PBEsol run on orthorhombic ordered NbS1.5Te0.5 (space group #31), sheet, 4 layers (remark: doubtful) finished: work function = 5.83 eV
PBE+D3(BJ) run on trigonal GeSSe (space group #156), sheet, 1 layer (remark: doubtful) finished: electron affinity = 5.86 eV
r2SCAN run on (001) orthorhombic MnP surface, 5.8 Å film finished: density of states within about 0.2 eV of the Fermi energy = 0.553 states/eV per atom, spin polarisation of the electronic states near the Fermi level = 23.14 %, max. atomic spin moment ms = 3.224 μB
PBEsol run on monoclinic Ti7NbN8 (space group #12), neutral Ti-site vacancy (V_Ti) (site 2 of 4), 32-atom cell finished: density of states within about 0.4 eV of the Fermi energy = 0.378 states/eV per atom
LDA run on (11-20) hexagonal MoN surface (space group #194), 4.2 Å film (remark: doubtful) finished: density of states within about 0.2 eV of the Fermi energy = 0.471 states/eV per atom
LDA run on (010) orthorhombic FePdNi surface (space group #44), 3.5 Å film finished: density of states within about 0.2 eV of the Fermi energy = 1.421 states/eV per atom, spin polarisation of the electronic states near the Fermi level = -77.70 %, max. atomic spin moment ms = 2.950 μB
LDA run on rhombohedral B2O3 (space group #167), sheet, 3 layers finished: electron affinity = 2.90 eV
LDA run on (010) orthorhombic CoNiGe2 surface (space group #31), 10.7 Å film finished: density of states within about 0.2 eV of the Fermi energy = 0.844 states/eV per atom
PBEsol run on trigonal MgGeN2 (space group #156), neutral Ge self-interstitial (Ge_i), under +1.6% of biaxial strain in the (0001) plane (on the ordered crystal's own axes), 36-atom cell, from the pure elements finished: E_f = 4.51 eV
PBE run on tetragonal ScAg2 (space group #139), substitutional Hf impurity at the Sc site (Hf_Sc), 20% Hf finished: density of states within about 0.4 eV of the Fermi energy = 0.424 states/eV per atom
PBEsol run on (11-20) trigonal ZnFeTe2 surface (space group #164), 6.3 Å film (remark: doubtful) finished: work function = 4.57 eV
PW91 run on Mg3CTe (space group Pm-3m), neutral Te vacancy, 40-atom cell, from the pure elements (remark: doubtful: it includes the strain energy of another functional's geometry) finished: E_f = 3.17 eV
PBE run on GaAs finished: V/N = 23.7 Å³/atom; vs observed: volume 22.59 Å³/atom (diffraction)
PBEsol run on monoclinic ZnSiO3 (space group #12) finished: D_calc = 3.910 g/cm^3, average distance from each atom to its closest neighbor = 1.704 Å, unit cell dimension a = 15.45 Å, cell length b = 2.877 Å, c-axis length = 5.426 Å, lattice parameter β (conventional cell) = 94.80 degrees; vs observed: ZnSiO3 (amorphous): density 3.86 g/cm³ (glass)
optB88-vdW run on black As, sheet, 3 layers finished: VBM depth below vacuum = 4.68 eV
LDA run on α-SnO finished: elastic constant C33 = 47.91 GPa, elastic constant C44 = 31.27 GPa, Poisson's ratio (Voigt–Reuss–Hill average) = 0.227
PBE run on tetragonal HfNiSi (space group #119), substitutional Ga impurity at the Si site (Ga_Si), under -0.75% of biaxial strain in the (001) plane (on the ordered crystal's own axes), 1 in 8 finished: unit cell dimension a = 4.059 Å, c-axis length = 5.852 Å, avg. dopant–NN distance (4 neighbors) = 2.545 Å, relative change in volume per atom = 0.623 %
PET-OMat-S+D3(BJ) (machine-learned potential) run on tetragonal ordered NaAgSe0.25S0.25Te0.5 (space group #107), neutral Se on the Ag site (Se_Ag), 24-atom cell, from the pure elements finished: E_f = 1.03 eV
PBE run on (001) monoclinic InSn2 surface (space group #4), 9.0 Å film finished: theoretical E_gap = 0.00 eV
PBEsol run on (001) monoclinic TaW6 surface (space group #12), 14.0 Å film finished: density of states within about 0.2 eV of the Fermi energy = 0.593 states/eV per atom
PBE+D3(BJ) run on hexagonal WO2 (space group #194) finished: V/N = 11.6 Å³/atom; vs observed: WO2 (P21/c): volume 11.09 Å³/atom (diffraction)
PET-MAD-S 1.6 (machine-learned potential) run on monoclinic In6Ga2As7N (space group #6) finished: V/N = 25.1 Å³/atom
PBE run on (11-20) trigonal Ti3Pt3Ge2Si surface (space group #156), 8.4 Å film finished: electron affinity = 4.21 eV
PET-OMat-S (machine-learned potential) run on MgScGaC2 (space group P-4m2) finished: V/N = 14.8 Å³/atom
PBEsol run on (100) rutile VO2 surface (space group #136), 4.6 Å film finished: work function = 5.54 eV; vs observed: VO2 (P21/c): work function 4.81 eV
PBEsol run on rocksalt NaF finished: unit cell dimension a = 4.646 Å; vs observed: a = 4.629 Å (rock salt)
PBEsol run on Ga3AsP2 (space group P21), Si substituting for Ga (site 2 of 3), 1 in 12 finished: unit cell dimension a = 3.953 Å, cell length b = 6.339 Å, c-axis length = 10.15 Å, avg. dopant–NN distance (4 neighbors) = 2.315 Å, relative change in volume per atom = -0.473 %
PBE run on cubic perovskite KNiF3 (space group #221), substitutional Co impurity at the Ni site (Co_Ni), 1 in 6 finished: net μ_spin per cell = 1 μB, max. atomic spin moment ms = 2.433 μB
HSE06@PBE run on monoclinic ordered MoSe1.25S0.75 (space group #8) finished: theoretical lowest direct bandgap = 1.857 eV
r2SCAN run on Cu2Al3 (space group P-3m1), In substituting for Cu, 1 in 12 finished: energy of substitution = 2.75 eV
PBEsol run on cubic ordered CuBr0.25Cl0.75 (space group #215) finished: V/N = 19.3 Å³/atom
r2SCAN run on (10-11) rhombohedral RhCo surface (space group #166), 6.7 Å film finished: density of states within about 0.2 eV of the Fermi energy = 1.258 states/eV per atom, spin polarisation of the electronic states near the Fermi level = -28.62 %, max. atomic spin moment ms = 2.141 μB